* ScV2B6 (P6/mmm), P6/mmm order with 42% unlike pairs: r²SCAN formation energy -0.84 eV per atom
* Mg2Cd3S2Te3 (R3m): r²SCAN calculated band gap 0.92 eV
* LaAg2Si2 (I4/mmm): GGA-PBEsol formation energy -0.54 eV per atom
* AlBiSe (Pnma): evGW0@PBEsol onset of strong absorption (10 per μm) 2.476 eV, reflectance at 589 nm 33.06 %, refractive index at 193 nm 1.422, extinction coefficient at 193 nm 2.131
* Au6InSb (I4/mmm): r²SCAN volume 19.3 Å³ per atom
* P (P4_2/mnm): rev-vdW-DF2 volume 17.9 Å³ per atom [experiment: P (Cmce): volume = 19.03 Å³/atom (293 K, diffraction)]
* TaTe2 (R3m), at 6 GPa: HSE12s density of states within about 0.2 eV of the Fermi level 0.669 states/eV per atom, mean Fermi velocity 3.583 10⁵ m/s
* ZnCdSe4 (P2_1/c): GGA-PBEsol bulk modulus 63 GPa
* Li2MgCl4 (Cmmm): PET-MAD-S 1.6+D3(BJ) (machine-learned potential) volume 18.9 Å³ per atom
* Cr4SbP7 (P1), at 5 GPa: GGA-PBEsol volume 12.9 Å³ per atom
* Cd3SeTe2 (P-3m1): rev-vdW-DF2 elastic Debye temperature 199.1 K
* body-centered cubic Al, at 2.5 GPa: GGA-PBEsol volume 16.1 Å³ per atom [experiment: Al (Fm-3m) at ambient pressure: volume = 16.41 Å³/atom (diffraction)]
* B1 CdS, +2.4% biaxial strain in the (111) plane: DFT-LDA calculated band gap 0.00 eV [experiment: unstrained CdS (wurtzite, P63mc): band gap = 2.41 eV (300 K)]
* Y8CoAg2 (C2/m), +0.75% uniaxial strain along [001]: r²SCAN lattice constant a 17.40 Å, lattice constant b 5.240 Å, lattice constant c 6.829 Å, density 5.534 g/cm³, mean distance to the nearest neighbour 2.866 Å, shortest distance from Ag to its first shell of neighbours 2.877 Å
* Fe2YO (Imma), -1.5% uniaxial strain along [010], other dimensions held: r²SCAN density of states within about 0.2 eV of the Fermi level 0.633 states/eV per atom, spin polarisation near the Fermi level 21.79 %, largest spin moment on one atom 2.160 μB
* Co5Ga4Al (P4/mmm): PET-OMat-S (machine-learned potential) lowest optical phonon at the zone centre (negative if imaginary) 79.08 cm⁻¹
* BaFeMnP2 (I-4m2): r²SCAN (remark: doubtful: this method may have relaxed the cell to another structure than the given one) shear modulus (Hill average) 37.48 GPa, Young's modulus (Hill average) 92.49 GPa, highest zone-centre vibration of the computed cell 326.6 cm⁻¹
* NiPd3 (Cmmm), on the lattice of PtPd3: PBEsol+SOC net magnetic moment 0.42 μB per atom
* beta-PbO2, +1% biaxial strain in the (110) plane: r²SCAN volume 14.4 Å³ per atom [experiment: unstrained PbO2 (P42/mnm): volume = 13.87 Å³/atom (diffraction)]
* Sc2FeAl4Sn2 (I4/mmm): TM density of states within about 0.2 eV of the Fermi level 0.340 states/eV per atom
* HfZr3Sb2As2 (P3m1): HSE formation energy -1.11 eV per atom
* Ni2GeS4 (Fd-3m), +3% biaxial strain in the (001) plane, other dimensions held: HSE calculated band gap 0.00 eV
* Zr2Sn3Se10 (C2/m): r²SCAN+D3(BJ) calculated band gap 0.58 eV
* Na2LiAu3C6 (R32): LAK onset of strong absorption (10 per μm) 2.717 eV, reflectance at 589 nm 17.28 %, refractive index at 589 nm 2.423, extinction coefficient at 589 nm 0.001, refractive index at 193 nm 1.282, extinction coefficient at 193 nm 0.726
* Co8Ni (I4/mmm): MACE-MPA-0 (machine-learned potential) elastic constant C44 147.8 GPa, Poisson's ratio (Hill average) 0.278, longitudinal speed of sound in a polycrystal 6.322 km/s, transverse speed of sound in a polycrystal 3.506 km/s, elastic Debye temperature 524.1 K
* W2Ru7Co (P3m1): HSE (remark: doubtful: the cells may be in different spin or electronic states, so their differences needn't come from the stated change) density of states within about 0.2 eV of the Fermi level 0.647 states/eV per atom, spin polarisation near the Fermi level -5.63 %, largest spin moment on one atom 1.954 μB
* Co3Mn2Al2Ni (P-4m2): GGA-PBEsol formation energy -0.37 eV per atom
* C24H12B2N4S4 (P-1), at 1 GPa: r²SCAN+D3(BJ) longest distance from C to its first shell of neighbours 1.432 Å, change in volume -6.905 %
* Ag3InSe2 (R32): DFT-LDA formation energy -0.01 eV per atom
* ZrMo2O8 (P-3m1): HSE06+D3(BJ) formation energy -2.37 eV per atom
* LuSiO (R-3m): mBJ onset of strong absorption (10 per μm) 2.582 eV, reflectance at 589 nm 28.57 %, refractive index at 589 nm 3.296, extinction coefficient at 589 nm 0.050, refractive index at 193 nm 1.460, extinction coefficient at 193 nm 1.777
* GaVO4 (Cmmm), on the lattice of GaTaO4: GGA-PBEsol elastic Debye temperature 605.1 K